Computed values

formula & space group & theory & remark & max. atomic spin moment m$_s$ [μ_B] & experimental value \\
\hline
orthorhombic MgNiO$_2$ & Pmmm & DD-RSH-CAM & - & 1.813 & - \\
wurtz-stannite Cu$_2$MnS$_4$Si & - & HLE17 & - & 4.491 & ordered moment 4.1 μB (for Mn, 2 K, neutron powder diffraction) \\
monoclinic F$_8$Mo$_2$O & C2/m & rVV10 & doubtful: two programs disagree under rVV10 & 0.583 & - \\
β-Cr$_2$O$_7$P$_2$ & - & rev-vdW-DF2+U & not the ground state & 3.827 & - \\